Calculated properties

| Compound | Symmetry | Case | Theory | Remark | ω_max(Γ) [cm⁻¹] | measured |
|---|---|---|---|---|---|---|
| AuCuHgSiS4 | I-4, No. 82 | - | r2SCAN meta-GGA | without LO-TO splitting | 484 | - |
| CsAsSTe | R3m, No. 160 | - | DFT-LDA | without LO-TO splitting | 243 | - |
| Sr2NbO4 | I4/mmm, No. 139 | +1% uniaxial strain parallel to [110] | HSEsol | without LO-TO splitting | 635 | - |
| InNiSn | P4_2/mmc, No. 131 | - | DFT (PBEsol) | without LO-TO splitting | 199 | - |
| Nb3Mo2Co | P4/mmm, No. 123 | - | HSE06 hybrid DFT | without LO-TO splitting | 272 | - |
| K2NiF4-type Ba2ZrO4 | - | (001)-plane biaxial strain: -4.5%, cell clamped out of plane | HSE06 hybrid DFT | without LO-TO splitting | 679 | - |
| Na2MgSiTe4 | I-42m, No. 121 | - | r2SCAN meta-GGA | without LO-TO splitting | 352 | - |
| Rh3Pt3Au2Zn4 | I4/mmm | -2.4% uniaxial strain along [001], other dimensions held | SevenNet-0 (machine-learned potential) | without LO-TO splitting | 215 | - |
| CsAgF5 | C2/m | - | HSE06 hybrid DFT | without LO-TO splitting | 620 | - |
| Sr2Y2AgAuSe6 | Amm2, No. 38 | - | MACE-MPA-0 (machine-learned potential) | without LO-TO splitting | 184 | - |
| L12 titanium trialuminide | Pm-3m, No. 221 | +1% uniaxial strain parallel to [110] | DFT (PBEsol) | without LO-TO splitting | 352 | - |
| LaScO3 (lanthanum scandium oxide) | Imma, No. 74 | - | DFT (PBEsol) | without LO-TO splitting | 685 | - |
| Sc2ZrO | Cmmm, No. 65 | - | SevenNet-0 (machine-learned potential) | doubtful: it relaxed to a cell whose proportions differ from the given one's by over 8%; without LO-TO splitting | 374 | - |
| Ti3InB | Pm-3m | - | DFT (PBEsol) | without LO-TO splitting | 688 | - |
| HfNb3C4 | Pm-3m | - | DFT (PBEsol) | without LO-TO splitting | 655 | - |
| HfSiO4 (hafnium(IV) silicate) | P6_3mc, No. 186 | - | r2SCAN meta-GGA | without LO-TO splitting | 1137 | HfSiO4 (I41/amd): highest zone-centre phonon = 1018 cm⁻¹ (Raman spectroscopy) |